KCePuS₄ in Imma, No. 74 was studied in r²SCAN+rVV10, where its magnetization equals 0.27 T and its degree of spin polarisation at the Fermi energy equals 100 %.
Y₃Mg₃AgGa₂ in P-62m, No. 189 was studied in DFT (r2SCAN), where its ε2^inter(3 eV) equals 9.1 and its ε2^inter(5 eV) equals 6.7.
Within DFT (r2SCAN), Y₃Co₂Ge₇ in Cmmm, No. 65 is found to have a per-atom electron population of the occupied Y(4d) states of 2.2, a barycentre of the filled part of the Y 4d band referenced to the Fermi energy of -3.00 eV, a per-atom electron population of the occupied Co(3d) states of 8.0, a barycentre of the filled part of the Co 3d band referenced to the Fermi energy of -1.95 eV, a per-atom electron population of the occupied Ge(4s) states of 1.4 and a barycentre of the filled part of the Ge 4s band referenced to the Fermi energy of -8.78 eV.
MnFe₂CuN in P4/mmm, No. 123 was studied in DFT (r2SCAN), where its magnetization equals 1.83 T and its degree of spin polarisation at the Fermi energy equals -41 %.
Within DFT (r2SCAN), V₈Cr₂Co in C2/m, No. 12 is found to have a magnitude of e²qQ/h at the Co site of 19.1 MHz and a frequency of the uppermost Co NQR line of 3.97 MHz.
Cu₃As in Pm-3m, No. 221 was studied in DFT (r2SCAN), where its spectral reflectance R(λ) at 450 nm equals 51 %, its spectral reflectance R(λ) at 550 nm equals 42 %, its spectral reflectance R(λ) at 633 nm equals 52 % and its spectral reflectance R(λ) at 650 nm equals 54 %.
Experiment gives C5H10N2O (Cc) a volume of 9.34 Å³/atom (200 K, diffraction). Within r²SCAN+rVV10, C₅H₁₀N₂O in Cc, No. 9 is found to have a V/N of 9 Å³/atom.
Pt₅ZnTe in P4/mmm, No. 123 was studied in DFT (r2SCAN), where its ε2^inter(0.5 eV) equals 49, its ε2^inter(0.75 eV) equals 63, its ε2^inter(1 eV) equals 66, its ε2^inter(1.25 eV) equals 89, its ε2^inter(1.5 eV) equals 60 and its ε2^inter(2 eV) equals 32.
SrIrN in P4₂/mmc, No. 131 was studied in DFT (r2SCAN), where its CIELAB lightness L* equals 71, its CIELAB a* (+ red, − green) equals 15, its color parameter b* equals -1 and its colour coordinate C* (CIELAB) equals 15.
Within DFT (r2SCAN), ZrTiCo₁₁ in Imm2, No. 44 is found to have a ħω_p of 2.73 eV, an rms electron group velocity at EF of 2.22 ×10⁵ m/s, a product of electrical resistivity ρ and carrier mean free path λ of 18.2 ×10⁻¹⁶ Ω m², a min. plasma freq. of 2.53 eV, a maximum plasma frequency of 2.93 eV and a resistivity scaling figure of merit ρλ for the best axis of 16.8 ×10⁻¹⁶ Ω m².
SrB₂O₄ in Cccm, No. 66 was studied in DFT (r2SCAN), where its non-SOC r2SCAN band gap equals 5.59 eV.
VNiPt in Imm2, No. 44 was studied in DFT (r2SCAN), where its average interband contribution to Im(ε) in the 800–2500 nm range equals 35.
Sr₂Zn₃InGe₄ in P-4m2, No. 115 was studied in DFT (r2SCAN), where its unscreened intraband plasma energy equals 4.93 eV, its minimum unscreened plasma energy over polarizations equals 0.92 eV, its lowest plasmon frequency equals 13.03 eV, its fraction of incident sunlight absorbed by an opaque specimen equals 43 %, its fraction of daylight transmitted by a 10-nm-thick film equals 18 % and its spectral width of the indefinite-permittivity range equals 0.77 eV.
Na₂Tl in C222₁, No. 20 was studied in DFT (r2SCAN), where its average net Bader charge per Na atom equals 0.71 e and its average net Bader charge per Tl atom equals -1.43 e.
HfNi3Ga2 in P63/mmc was studied in DFT (r2SCAN), where its zz component of the Hf electric-field-gradient tensor in its principal axis system equals -13.0 ×10²¹ V/m², its Hf quadrupolar asymmetry parameter ηQ equals 0.00, its magnitude of e²qQ/h at the Hf site equals 1056 MHz, its frequency of the uppermost Hf NQR line equals 226 MHz, its zz component of the Ga electric-field-gradient tensor in its principal axis system equals 5.14 ×10²¹ V/m² and its Ga quadrupolar asymmetry parameter ηQ equals 0.00.
Within r²SCAN+rVV10, Fr2RbBiCl6 in P21/c is found to have a V/N of 37 Å³/atom.
Pd₂Cu₂Zn₇ in Imm2, No. 44 was studied in DFT (r2SCAN), where its spectral width of the indefinite-permittivity range equals 0.00 eV and its average interband contribution to Im(ε) in the 800–2500 nm range equals 35.
Within DFT (r2SCAN), Mg₆PtAg₅ in Cmmm, No. 65 is found to have a σ_abs/V for a small spherical nanoparticle in water at λ = 400–700 nm of 16 μm²/μm³ and a σ_abs/V for a small spherical nanoparticle in water at λ = 700–1350 nm of 2.4 μm²/μm³.
Within DFT (r2SCAN), La₃Ru₂Ge₇ in Cmmm, No. 65 is found to have a ⟨V_Bader⟩(La) of 21.7 Å³, a ⟨V_Bader⟩(Ru) of 20.1 Å³ and a ⟨V_Bader⟩(Ge) of 21.4 Å³.
Within DFT (r2SCAN), Sr₄RhGa in C2/c, No. 15 is found to have a ħω_p of 1.70 eV, an rms electron group velocity at EF of 3.08 ×10⁵ m/s, a product of electrical resistivity ρ and carrier mean free path λ of 58.8 ×10⁻¹⁶ Ω m², a min. plasma freq. of 1.46 eV, a maximum plasma frequency of 2.06 eV and a resistivity scaling figure of merit ρλ for the best axis of 43.3 ×10⁻¹⁶ Ω m².
Within r²SCAN+rVV10, TlCePdSe₃ in P2₁/m, No. 11 is found to have a ħω_p of 1.44 eV, an rms electron group velocity at EF of 2.94 ×10⁵ m/s, a product of electrical resistivity ρ and carrier mean free path λ of 71.2 ×10⁻¹⁶ Ω m², a min. plasma freq. of 0.17 eV, a maximum plasma frequency of 2.35 eV and a resistivity scaling figure of merit ρλ for the best axis of 26.5 ×10⁻¹⁶ Ω m².
VCrAl in P3m1, No. 156 was studied in DFT (r2SCAN), where its average net Bader charge per V atom equals 0.27 e, its average net Bader charge per Cr atom equals -0.40 e and its average net Bader charge per Al atom equals 0.13 e.
Within DFT (r2SCAN), CrIr₂ in Pnma, No. 62 is found to have a calculated energy band gap of 0.0 eV.
Within r²SCAN+U, BiCrSbO₆ in P4₂nm, No. 102 is found to have a pressure derivative of the band gap of -1.1 meV/GPa, a calculated band gap volume deformation potential of 0.20 eV, a calculated volume deformation potential of the minimum direct band gap of 0.38 eV, a d ln M/d ln V of 0.32 and an inverse volume compressibility of 181 GPa.